DFT results

| compound | space group | system | experiment | theory | remark | result |
|---|---|---|---|---|---|---|
| Sn2AlFe4V | R-3m | - | - | PBEsol | - | D(E) averaged from about 0.2 eV below to about 0.2 eV above E_F 0.456 states/eV per atom; modulus of rigidity (Hill average) 103.6 GPa; Hill-averaged Young's modulus 266.4 GPa; C11 350.2 GPa; C12 136.1 GPa; C13 138.5 GPa |
| CuPdMg4 | I422 | - | - | r2SCAN+D3(BJ)-ATM+SOC | - | mean atomic volume 18.0 Å³ per atom |
| LaSrSbS | R3m | constrained to the SrLaAsS lattice | - | LDA (VWN) | - | D(E) averaged from about 0.2 eV below to about 0.2 eV above E_F 0.103 states/eV per atom |
| gamma-CuTi | - | +3% biaxial strain parallel to (110), zero out-of-plane strain | - | HSE06 | - | lowest q = 0 optical phonon frequency ν_opt (minus sign if imaginary) 154.5 cm⁻¹ |
| AlAu2Ag | Cm | - | - | HISS+SOC | - | D(E) averaged from about 0.2 eV below to about 0.2 eV above E_F 0.178 states/eV per atom; mean Fermi speed 11.68 10⁵ m/s |
| Mo2HfSi2C5 | R3m | - | - | HSE06 | doubtful: the average over energy may be far from the value at the Fermi level itself, and can even change the other way | D(E) averaged from about 0.2 eV below to about 0.2 eV above E_F 0.252 states/eV per atom |
| Zn5S3Te2 | C2 | - | - | PBEsol | - | bulk modulus K 65 GPa |
| WC-type ZrTe | - | -0.75% [11-20] uniaxial strain | unstrained ZrTe (P-6m2): volume 23.68 Å³/atom (diffraction) | LAK | - | mean atomic volume 25.1 Å³ per atom |